First-principles data

formula; symmetry; expt.; functional; remark; total magnetic moment per atom [μB/atom]
cubic europium (Eu); Im-3m; -; r2SCAN+D4; in its own antiferromagnetic order; 0.00
monoclinic FeTe₂O₅Br; P2₁/c; -; r2SCANh; -; 0.00
orthorhombic LaNi₁₂B₆; Cmc2₁; -; revTPSS; -; 0.00
rutile nickel difluoride; -; -; OFR2; in its own antiferromagnetic order; 0.00
cubic Laves phase SmRh₂; -; saturation moment per atom 0.11 μB (polycrystal, 2 K, vibrating sample magnetometry at 5 T); revPBE; 4f moments left out; 0.00
Heusler Co₂FeGe; -; saturation moment per atom 1.427 μB (polycrystal, 1.8 K, VSM); HSEsol; -; 1.50
Magnéli phase V₅O₉; -; -; r2SCAN+D3; -; 0.50
Heusler Ni2MnSn; Fm-3m; saturation moment per atom 1.01 μB (L21); revPBE; -; 1.04